## orthorhombic SrCo5Sb3 [Cmcm]
the learned potential PET-OMATPES, at its own relaxed structure and not DFT's results
volume in a learned potential, at its own relaxed structure: 18.27 Å³ per atom
formation energy in a learned potential, at its own relaxed structures: -0.106 eV per atom
energy above rivals in a learned potential, at its own relaxed structures: 198 meV per atom

## tetragonal TbMnSi [P4/nmm]
r²SCAN results
volume: 19.4 Å³ per atom
experiment: volume = 19.09 Å³/atom (diffraction)

## orthorhombic K2AuBi [Cmcm]
r²SCAN+rVV10 results
computed band gap: 1.21 eV

## Sc2BrCl2 [C2/m]
HSEsol results
volume: 23.9 Å³ per atom

## monoclinic AgCrP2S6 [P2/c]
GGA-PBE results
net moment: 0.00 μB per atom

## orthorhombic Ni3Se2S [Cmcm]
r²SCAN linear response results
magnon bandwidth by linear response: 321 meV
Curie-Weiss temperature by linear response: -546 K
magnon speed by linear response: 108.6 km/s

## tetragonal CoMnN2 [P-4m2]
r²SCAN results
density: 5.75 g/cm³
energy above competing phases: 58 meV/atom
cohesive energy: 4.62 eV/atom
states at Fermi level: 0.21 per eV per atom

## orthorhombic CoGeO2(OH)2 [Fdd2]
r²SCAN+U results
volume: 7.9 Å³ per atom

## orthorhombic PtAu7In2 [Cmmm], ISPIN = 1
r²SCAN results
density: 16.77 g/cm³
cohesive energy: 3.58 eV/atom
states at Fermi level: 0.353 per eV per atom

## monoclinic KGdCuO3 [C2/m]
r²SCAN results
remark: the magnetic order is undecided
net moment: 0.00 μB per atom

## monoclinic PCl5 [C2/m]
r²SCAN+D4 results
energy of formation: -0.80 eV per atom
experiment: PCl5 (tetragonal, P4/n): formation enthalpy = -463.2 kJ/mol, or -0.8001 eV/atom (298 K)

## cubic K3SI [Pm-3m]
r²SCAN+rVV10 results
energy of formation: -1.34 eV per atom

## rhombohedral Na3Sc4Ti2O8 [R-3m]
r²SCAN results
density: 3.96 g/cm³
energy above competing phases: 49 meV/atom
cohesive energy: 5.93 eV/atom
states at Fermi level: 0.11 per eV per atom

## K2O [R-3m]
vdW-DF3-opt2 results
exfoliation energy: 5.6 meV/Å²

## rhombohedral GaCrF6 [R-3]
r²SCAN+U results
volume: 11.6 Å³ per atom

## orthorhombic AgFeCl3 [Cmcm]
r²SCAN results
computed band gap: 0.95 eV

## trigonal Sc2Sb3Te3Br9 [P31m]
an optimally tuned hybrid (PBE-based) results
tuned share of exact exchange at short range: 24.8 %
spread of the Wannier function that it's tuned on: 4.60 Å²

## monoclinic Na3CuFe2O6 [C2/m]
r²SCAN+U results
energy of formation: -1.59 eV per atom

## monoclinic Sr2UTe3 [C2/m]
GGA-PBE results
energy of formation: -1.22 eV per atom

## rhombohedral ordered MgZr0.5Ti0.5O3 [R3]
r²SCANh results
energy of formation: -3.33 eV per atom

## hexagonal NaBa2Ag6 [P6/mmm]
r²SCAN results
density: 6.50 g/cm³
energy above competing phases: 38 meV/atom
cohesive energy: 2.67 eV/atom
states at Fermi level: 0.40 per eV per atom

## orthorhombic CsCoO2 [Pna2_1]
r²SCAN+U results
density: 5.15 g/cm³
energy above competing phases: 24 meV/atom

## tetragonal CsNaZnCl4 [I-4]
r²SCANh results
volume: 33.1 Å³ per atom

## rhombohedral MoB3 [R-3m]
r²SCAN results
bulk modulus: 280 GPa

## Sc2Be3C3 [P3m1]
r²SCAN results
energy of formation: -0.47 eV per atom

## tetragonal BaCdCl4 [I4_1/a]
r²SCAN+rVV10 results
density: 3.70 g/cm³
energy above competing phases: 34 meV/atom
cohesive energy: 3.66 eV/atom

## orthorhombic RbLiO [Pnma]
HSE results
volume: 17.0 Å³ per atom
experiment: volume = 17.11 Å³/atom (diffraction)

## monoclinic Li5V3O8 [C2/c]
PBEsol+U results
remark: without LO-TO splitting
top optical phonon: 696 cm⁻¹

## tetragonal KBa2CuO3 [P4/mmm]
GGA-PBE results
net moment: 0.00 μB per atom

## CaPdBi [Pnma]
GGA-PBE results
density: 7.94 g/cm³
energy above competing phases: -83 meV/atom
cohesive energy: 3.47 eV/atom
states at Fermi level: 0.51 per eV per atom

## hexagonal Li4NiCuN2 [P6/mmm], double counting: following, kelvin: 1200
PBEsol+DMFT at 1200 K results
magnetic ions' share of the states at the poorer edge of the gap by DMFT, taken as 0 if there is no gap or a wide band sets it: 54 %

## tetragonal LaPt4B4 [P4_2/n]
r²SCAN results
net moment: 0.00 μB per atom